When MgCu2Sn (P4/mmm) is calculated with MS1, the average DOS within approximately ±0.2 eV of the Fermi level is 0.288 states/eV per atom.

When SbGa3Se4TeS (Cm, No. 8) is calculated with PBEsol (remark: doubtful: the cell and its end members may not have kept one structure), the energy of mixing ΔE_mix (reference states: SbGa3Se4Te2 and SbGa3Se4S2, both in space group Cm) is 21.28 meV/atom.

When InGaO3 (Pcca) is calculated with PBEsol, the enthalpy of formation is -1.69 eV atom⁻¹.

We ran r²SCAN+D3(BJ) on K2SrSnS4 (I-42m, No. 121) (-3% (001) biaxial strain) and found that its static k value is 8.8.

When LaCuO3 (R-3c) (-1.2% uniaxial strain along [11-20]) is calculated with MS2, the average DOS within approximately ±0.2 eV of the Fermi level is 0.255 states/eV per atom.

When ZrWSn2Se3S5 (P1) is calculated with AM05 (remark: doubtful: it includes the strain energy of another functional's geometry), the energy of mixing ΔE_mix (reference states: ZrWSn2S8 and ZrWSn2Se8, both in space group C2/m) is -11.26 meV/atom.

We ran HISS on V5Cr (P4/mmm) and found that its volume is 12.5 Å^3/atom.

We ran PBEsol on Zr2MoPt (Fm-3m, No. 225) and found that its enthalpy of formation is -0.57 eV atom⁻¹.

When CrNi2 (Immm, No. 71) (fixed MoNi2 cell) is calculated with r2SCAN, the average nearest-neighbor distance ⟨dNN⟩ is 2.537 angstrom and the avg. NN distance at the Cr site (12 neighbors) is 2.569 angstrom.

When AgCo7 (P4/mmm, No. 123) is calculated with r2SCAN (remark: without LO-TO splitting), the maximum zone-center phonon frequency (no LO-TO splitting) is 279 cm^-1.

We ran PBEsol on AgGaCl3Br (P1) (remark: without LO-TO splitting) and found that its maximum zone-center phonon frequency (no LO-TO splitting) is 353 cm^-1.

When Mg4RhPd2Au (R-3m, No. 166) (uniaxial strain ε = +2% along [0001]) is calculated with TM, the volume is 15.8 Å^3/atom.

We ran optPBE-vdW on Ba2ScBiO6 (R-3) and found that its lowest zone-centre optic mode frequency (negative when imaginary) is 22.20 cm^-1.

We ran r²SCAN0 on MgTiIrAl (F-43m, No. 216) (+1.6% (001) biaxial strain) and found that its calculated band gap is 2.37 eV.

We ran B3PW91 on Cd2HgZnSe4 (Cm, No. 8) (+0.8% (001) biaxial strain) and found that its calculated lowest direct bandgap is 1.341 eV.

When SrAgI3Br3 (P1, No. 1) is calculated with PBEsol, the average DOS within approximately ±0.4 eV of the Fermi level is 0.346 states/eV per atom, the arithmetic mean of the Voigt and Reuss shear moduli is 4.35 GPa, the modulus of elasticity (Hill average) is 11.44 GPa, the highest Γ-point phonon frequency of the simulation cell is 182.8 cm^-1, the ν_VRH is 0.315 and the speed of sound (longitudinal, polycrystalline) is 1.948 km/s.

We ran PBEsol on RbNaMgO2 (C2/c) (+1.5% biaxial strain in the (001) plane) and found that its calculated lowest direct bandgap is 2.594 eV.

When Ag2ZnSiSSe3 (Cm, No. 8) is calculated with r²SCANh, the calculated band gap is 1.59 eV.

When NaAg4Br5 (I4/mmm, No. 139) (+1.6% (001) biaxial strain) is calculated with DD-RSH-CAM, the calculated band gap is 3.40 eV.

When Ag2HgGeS3Te (Cm, No. 8) (+1.5% (001) biaxial strain) is calculated with r2SCAN, the cell parameter a is 8.467 angstrom, the cell length b is 8.163 angstrom, the c-axis length is 7.131 angstrom, the D_calc is 5.867 g cm⁻³, the average nearest-neighbor distance ⟨dNN⟩ is 2.407 angstrom and the minimum first-shell distance around Hg is 2.628 angstrom.

We ran r²SCAN+D3(BJ)-ATM on N (C222_1, No. 20) and found that its calculated band gap is 8.12 eV. Experiment gives N2 (Pa-3) an optical gap of 8.5 eV (film, 6 K, VUV absorption).

When CaWF6 (Fm-3m, No. 225) is calculated with MS-PBEl, the volume is 19.4 Å^3/atom.

When MnFeInGa (Pmmm, No. 47) (-1% (010) biaxial strain) is calculated with PBEsol, the lowest zone-centre optic mode frequency (negative when imaginary) is 113.3 cm^-1.

When AgSnSb2 (Cmmm) is calculated with PET-MAD-S 1.6 (machine-learned potential), the volume is 26.2 Å^3/atom.